Calculated properties

We ran PBEsol on BaSr3Br4I4 (I4mm) and found that its elastic Debye temperature is 142.0 K.
When Ba2ScRuO6 (barium scandium ruthenium oxide) (Fm-3m) is calculated with mBEEF (remark: not the ground state), the largest spin moment on one atom is 2.002 μB. Experiment gives it an ordered moment of 2.04 μB (for Ru, 3 K, neutron powder diffraction).
We ran rVV10 on WMoSe3Te (P3m1) (remark: without LO-TO splitting) and found that its top optical phonon is 307 cm-1.
We ran PET-MAD-S 1.6 (machine-learned potential) on YAgSe2 (yttrium silver selenide) (P-42_1m) and found that its lowest optical phonon at the zone centre (negative if imaginary) is 35.82 cm⁻¹, its mean lattice thermal conductivity at 300 K is 1.712 W/(m K), its lattice thermal conductivity across the c axis at 300 K is 1.735 W/(m K), its lattice thermal conductivity along the c axis at 300 K is 1.665 W/(m K) and its mean lattice thermal conductivity at 300 K with a single isotope of each element is 1.721 W/(m K).
We ran PBEsol on the Cd-Zn-Ga compound CdZn2Ga (P4/mmm) and found that its volume is 17 Å³/atom.
We ran r2SCAN on PdAg7 (Fm-3m) and found that its volume is 17 Å³/atom.
When MgPb2SnSe3S (Pm) is calculated with SCAN, the energy of mixing from MgPb2SnS4 and MgPb2SnSe4 in the P2/m structure is 1.542 meV/atom.
We ran r2SCAN on Mg4YSc3Ir2 (Amm2) and found that its density of states within about 0.2 eV of the Fermi level is 0.455 states/eV per atom.
When CuGaGe (copper gallium germanide) (P4/nmm) is calculated with PET-MAD-S 1.6 (machine-learned potential) (remark: without LO-TO splitting), the top optical phonon is 211 cm-1.
When ScGaAl2N4 (Pm) (at 8 GPa) is calculated with PET-MAD-S 1.6 (machine-learned potential), the volume is 11 Å³/atom.
We ran PBEsol on Li4CaSb2 (R-3m) and found that its elastic Debye temperature is 335.3 K.
When CaSnBr4 (C2/m) is calculated with r2SCAN+rVV10, the energy of formation is -1.8 eV/atom.
When the La-Rh-Zn compound LaRh2Zn4 (I4/mmm) is calculated with MACE-MPA-0 (machine-learned potential) (remark: without LO-TO splitting), the top optical phonon is 232 cm-1.
We ran r2SCAN on Ca3MgPAsI2 (Pm) and found that its volume is 30 Å³/atom.
We ran r2SCAN on Cu2CdSiSe4 (I-42m) and found that its volume is 22 Å³/atom.
When NaYRuH6 (sodium yttrium ruthenium hydride) (F-43m) (biaxially strained by -1.6% in the (111) plane) is calculated with vdW-DF-cx, the volume is 9 Å³/atom.
We ran HSE06 on InGa2Se2 (indium gallium selenide) (R3m) and found that its volume is 24 Å³/atom.
We ran PET-OMat-S (machine-learned potential) on Li2AlIrO4 (P2/m) (remark: without LO-TO splitting) and found that its top optical phonon is 598 cm-1.
We ran LDA on Hf2CSb (R-3m) and found that its density of states within about 0.2 eV of the Fermi level is 0.513 states/eV per atom and its mean Fermi velocity is 5.580 10⁵ m/s.
When Ti3VSi2 (Cmmm) is calculated with SevenNet-l3i5 (machine-learned potential) (remark: doubtful: it relaxed to a cell whose proportions differ from the given one's by over 8%), the lowest optical phonon at the zone centre (negative if imaginary) is 137.9 cm⁻¹.
When Hf3GeO8 (I-42m) is calculated with PBEsol, the static permittivity is 24.
When Pb5Si2C (Cmm2) is calculated with PBEsol, the volume is 26 Å³/atom.
When the Ti-Re-Pt compound Ti3RePt2 (P4/mmm) is calculated with LDA, the density of states within about 0.2 eV of the Fermi level is 0.955 states/eV per atom.
When Al3PSb2 (P3m1) (uniaxially strained by -0.8% along [0001]) is calculated with PBEsol, the calculated smallest direct gap is 0.230 eV.
We ran r2SCAN+SOC on TaNb (Cmme) and found that its density of states within about 0.2 eV of the Fermi level is 1.415 states/eV per atom and its mean Fermi velocity is 4.361 10⁵ m/s.
We ran PBEsol on B-V2O5 (C2/c) and found that its energy of formation is -2.3 eV/atom. When V2O5 (Pmmn) is measured, the formation enthalpy is -1551 kJ/mol (powder, 298 K, standard enthalpy quoted from the CRC Handbook).
We ran HSE06 on NbCo4Al (F-43m) and found that its density of states within about 0.2 eV of the Fermi level is 0.553 states/eV per atom.
We ran r2SCAN on Ag2MnSnS4 (silver manganese tin sulfide) (I-42m) and found that its highest zone-centre vibration of the computed cell is 374.8 cm⁻¹ and its largest spin moment on one atom is 4.360 μB.
We ran PET-MAD-S 1.6 (machine-learned potential) on the Mg-Sc-Pt compound MgSc3Pt2 (P4/mmm) and found that its shear modulus (Hill average) is 35.40 GPa, its Young's modulus (Hill average) is 92.98 GPa, its elastic constant C11 is 128.9 GPa, its elastic constant C12 is 82.98 GPa, its elastic constant C13 is 66.14 GPa and its elastic constant C33 is 87.25 GPa.
We ran r2SCAN on SrSn2Te3 (C2/m) and found that its lattice constant a is 7.951 Å, its lattice constant b is 13.86 Å, its lattice constant c is 4.595 Å, its density is 5.687 g/cm³, its mean distance to the nearest neighbour is 3.213 Å and its mean distance from Te to its 6 nearest neighbours is 3.255 Å.
We ran r2SCAN on monoclinic Cu2SiS3 (+1.8% [010]/[100] shear strain) (remark: without LO-TO splitting) and found that its top optical phonon is 555 cm-1.
When In2Si (indium silicide) (C2/m) is calculated with PBEsol, the energy of formation is 0.2 eV/atom.